First-principles data

crystal	symmetry	case	method	remark	result	experiment
Tl2HSeBr	#11	+1.2% biaxial strain parallel to (001)	DFT (r2SCAN)	without LO-TO splitting	highest zone-center phonon frequency 2346 cm-1	-
Li4OI2	#139	-	DFT (LDA)	-	elastic constant C13 18.17 GPa; elastic constant C33 27.48 GPa; elastic constant C44 19.45 GPa; Poisson's ratio (Hill average) 0.217; longitudinal speed of sound in a polycrystal 3.635 km/s; transverse speed of sound in a polycrystal 2.185 km/s	-
Hg3SSe2	#44	-	DFT (PBEsol)	-	volume 27.6 Å³/atom	-
Mg3SSe2	#71	-	HSE06+BSE	-	refractive index at 589 nm with excitons 2.668	-
CaSc3	#187	-	HSE12s	-	density of states within about 0.2 eV of the Fermi level 1.365 states/eV per atom; mean Fermi velocity 1.680 10⁵ m/s	-
RuCoAl	Cmcm	-	DFT (r2SCAN)	-	longest distance from Co to its first shell of neighbours 2.989 Å	-
Cs2P2SO5	#44	+2% biaxial strain parallel to (001)	HISS	-	calculated smallest direct gap 6.256 eV	-
FrCu3S2	#164	-	PET-MAD-S 1.6 (machine-learned potential)	doubtful: it relaxed to a cell whose proportions differ from the given one's by over 8%	volume 28.6 Å³/atom	-
Hf2Nb2Zn	#139	-	PBEsol+DMFT	-	calculated band gap 0.00 eV	-
Sr2CuO4	#139	at 8 GPa	hybrid DFT (HSE06)	without LO-TO splitting	highest zone-center phonon frequency 615 cm-1	-
PtGe2 (platinum digermanide)	#225	-	HSE12s	-	volume 17.9 Å³/atom	PtGe2 (Pnnm): volume 17.39 Å³/atom (diffraction)
In4GaP4As	#119	-	r2SCAN+D3(BJ)-ATM	-	formation energy -0.37 eV/atom	-
3R-silver indium oxide	-	[11-20] axis strained uniaxially by -1%	DFT (PBEsol)	-	lattice constant c 18.87 Å; density 7.288 g/cm³; mean distance to the nearest neighbour 2.092 Å; shortest distance from In to its first shell of neighbours 2.168 Å; longest distance from In to its first shell of neighbours 2.178 Å; mean transverse strain 0.260 %	unstrained AgInO2 (3-layer polytype, R-3m): a = 3.276, c = 18.875 Å (powder X-ray diffraction)
Ag2Au	I4/mmm	+3% biaxial strain in the (001) plane, other dimensions held	DFT (LDA)	-	density of states within about 0.2 eV of the Fermi level 0.289 states/eV per atom; mean Fermi velocity 11.48 10⁵ m/s	-
spinel magnesium indium selenide	-	-	DFT (r2SCAN)	-	volume 26.0 Å³/atom	-
Ca3Ag2Si	P4/mmm	on the lattice of Ca3Ag2Ga	rMS-RPBEl	-	calculated band gap 0.00 eV	-
Fe2PdAl3	#164	-	RPA@PBEsol	doubtful: it includes the strain energy of another functional's geometry	energy of mixing from FeAl and PdAl in the Pm-3m structure 23.77 meV/atom	-
FeAs2O	#26	[100] axis strained uniaxially by -3.6%	M08-HX	-	net magnetic moment 0.00 μB/atom	-
TiRhAg2	#139	at 4.5 GPa	TPSS	-	calculated band gap 0.00 eV	-
Co2PdPtNi8	#12	-	hybrid DFT (HSE06)	doubtful: the cells may be in different spin or electronic states, so their differences needn't come from the stated change	density of states within about 0.4 eV of the Fermi level 0.264 states/eV per atom; spin polarisation near the Fermi level -24.41 %; largest spin moment on one atom 2.309 μB; energy of mixing from CoPdNi4 and CoPtNi4 in the Cmmm structure -28.77 meV/atom	-
InAl3	C2/m	-	SCAN	-	density of states within about 0.2 eV of the Fermi level 0.411 states/eV per atom; mean Fermi velocity 12.73 10⁵ m/s	-
Zr2Ag3	#129	-2% biaxial strain parallel to (100)	DFT (LDA)	-	calculated band gap 0.00 eV	-
MgNiPtZn	F-43m	-	hybrid DFT (HSE06)	doubtful: the cells may be in different spin or electronic states, so their differences needn't come from the stated change	density of states within about 0.2 eV of the Fermi level 0.375 states/eV per atom; mean Fermi velocity 6.752 10⁵ m/s	-
RuCuAl2	#225	-	optB88-vdW	-	formation energy -0.40 eV/atom	-
Hg3ZnSe4	#160	+2% biaxial strain parallel to (11-20)	DFT (PBEsol)	-	energy relative to the unstrained cell 5.486 meV/atom; mean in-plane stress, positive in tension 1.633 GPa	-
fct CoPt	-	[110] axis strained uniaxially by +2.4%	MACE-MPA-0 (machine-learned potential)	without LO-TO splitting	highest zone-center phonon frequency 187 cm-1	-
Ti2ZnGe3	#38	+1% biaxial strain parallel to (100)	TASK	-	calculated band gap 0.00 eV	-
TiGeO4	I-4m2	-1.2% biaxial strain in the (001) plane	DFT (PBEsol)	-	lowest optical phonon at the zone centre (negative if imaginary) 193.6 cm⁻¹; mean lattice thermal conductivity at 300 K 19.73 W/(m K); lattice thermal conductivity along the c axis at 300 K 13.34 W/(m K)	-
Sn5C3Ge2	#119	-	MGGAC	-	density of states within about 0.2 eV of the Fermi level 0.079 states/eV per atom	-
NaKSeS	#156	-	MACE-MPA-0 (machine-learned potential)	without LO-TO splitting	highest zone-center phonon frequency 264 cm-1	-
In5Al3As8	#160	-	hybrid DFT (HSE06)	-	calculated band gap 0.94 eV	-
MgS (magnesium sulfide)	#136	-	DFT (PBEsol)	-	formation energy -1.40 eV/atom	MgS (Fm-3m): formation enthalpy -346 kJ/mol (298.15 K)